Computed values

- Cd2ZnTe3 in Imm2, +0.75% uniaxial strain along [001]: r2SCAN meta-GGA theoretical direct band gap 1.261 eV
- cubic titania in Fd-3m, biaxial ε∥ = -0.75%, (110) plane: DFT (PBE) theoretical direct band gap 3.200 eV; vs experiment: unstrained TiO2 (anatase, I41/amd): smallest direct gap = 3.5 eV
- monoclinic ordered GeS0.125Se0.375Te0.5 in Pm: rev-vdW-DF2 theoretical direct band gap 0.414 eV
- monoclinic TaSbO5 in Pm: DFT (PBE) theoretical direct band gap 1.727 eV
- rhombohedral ordered AgTa0.5Nb0.5O3 in R-3, cell parameters taken from Na2TaNbO6: DFT-LDA theoretical direct band gap 1.488 eV
- rhombohedral GaAlO3 in R32, biaxial ε∥ = -2%, (0001) plane: HSE06@PBE theoretical direct band gap 6.283 eV; vs experiment: GaAlO3 (alloy, R-3c): band gap = 6.45 eV (film, XPS energy-loss onset)
- orthorhombic HfWO5 in Pmm2, biaxial ε∥ = +2%, (001) plane: DFT (PBEsol) theoretical direct band gap 0.286 eV
- rhombohedral In3Al4As3Sb4 in R3m: PBE0 theoretical direct band gap 0.681 eV
- trigonal In5AlAs6 in P3m1: HSE06+D3(BJ) theoretical direct band gap 0.426 eV
- alpha-germanium(IV) nitride: revPBE theoretical direct band gap 2.352 eV
- Y2Te2S in R-3m, on the lattice of Bi2Te2S: DFT-LDA theoretical direct band gap 1.024 eV
- rhombohedral thallium arsenic selenide in R3m: GW (G₀W₀@PBE) theoretical direct band gap 1.237 eV; vs experiment: band gap = 1.3 eV
- trigonal Sc2Ge2Te5 in P-3m1: HSE06 hybrid DFT theoretical direct band gap 1.061 eV
- rhombohedral LuLiH2F2 in R3m, 8 GPa: DFT-LDA theoretical direct band gap 3.284 eV
- monoclinic ordered AlTa0.5Nb0.5O4 in P2: DFT (PBEsol) theoretical direct band gap 3.580 eV
- orthorhombic B3NP2 in Imm2, biaxial ε∥ = +2%, (100) plane: DFT (PBEsol) theoretical direct band gap 0.738 eV
- Al5InTe3Se3, sheet: GLLB-SC theoretical direct band gap 3.139 eV
- trigonal MgAl2SnO6 in P-3m1, biaxial ε∥ = -1%, (0001) plane: HSE06 hybrid DFT theoretical direct band gap 1.387 eV
- orthorhombic ordered Cd0.8Zn0.2Te in Imm2, biaxial ε∥ = -2%, (001) plane: vdW-DF-C09 theoretical direct band gap 0.715 eV; vs experiment: Cd0.8Zn0.2Te (alloy, F-43m): optical gap = 1.57 eV (300 K, transmission cut-on energy, optical transmission)
- GeSi5N8 in Pm, +2% biaxial strain in the (001) plane: GFN1-xTB (tight binding) theoretical direct band gap 3.889 eV
- 1T-SnSe2 in P-3m1, +1.5% biaxial strain in the (0001) plane: PBEsol0 theoretical direct band gap 1.594 eV; vs experiment: unstrained SnSe2 (CdI2 type (C6), P-3m1): smallest direct gap = 1.62 eV (direct transition, optical absorption)
- orthorhombic HInO2 in Pmn21: GW (G₀W₀@PBE) theoretical direct band gap 3.477 eV; vs experiment: optical gap = 3.7 eV (at an unstated temperature, by diffuse reflectance, on a powder)
- Li7TaO6 in R3, +3% uniaxial strain along [0001]: DFT-LDA theoretical direct band gap 4.732 eV
- trigonal ordered AlAs0.5Sb0.5 in P3m1, ε_biax = -3% in the (0001) plane, all other strains zero: DFT-LDA theoretical direct band gap 0.493 eV